Simulation summary

Measurements on ReO3 (Pm-3m) find a resistivity of 10 μΩ cm (300 K).
Task: estimate the r²SCAN result for rhenium trioxide (ReO3) [Cmcm].
Answer: bulk resistivity at room temperature 23.6 micro-ohm cm

Measurements on SiAs2 (Pbam) find a formation enthalpy of -11.1 kJ/mol (298 K, direct synthesis drop calorimetry).
Task: estimate the r²SCAN result for pyrite-type silicon diarsenide.
Answer: E_f 0.03 eV/atom

Q: What does r2SCAN, of the electrons alone, at long wavelengths give for CsIO2F2 [Pca21]?
A: The birefringence Δn is 0.045 and the optical refractive index is 1.650.

Task: estimate the r²SCAN result for Sm2BaO4 [Pnma].
Answer: shear elastic modulus 56 GPa and Young's modulus of elasticity 143 GPa

Task: estimate the r²SCAN result for Zr2PdH2 [I4/mmm].
Answer: theoretical density 7.48 g cm⁻³, energy relative to the most stable decomposition products 61 meV atom⁻¹, E_coh 4.62 eV/atom and DOS(E_F) 0.68 per eV per atom

Task: estimate the r2SCAN+rVV10 result for sodium bismuth sulfide (NaBiS2) [P4/nmm].
Answer: V/N 23.9 Å³ per atom

Task: estimate the r2SCAN+rVV10 result for Ra3SnSe3S [R3m].
Answer: theoretical density 6.09 g cm⁻³ and E_coh 4.28 eV/atom

Task: estimate the r2SCAN+U result for Mo3ScLiO8 [P3m1].
Answer: V/N 10.8 Å³ per atom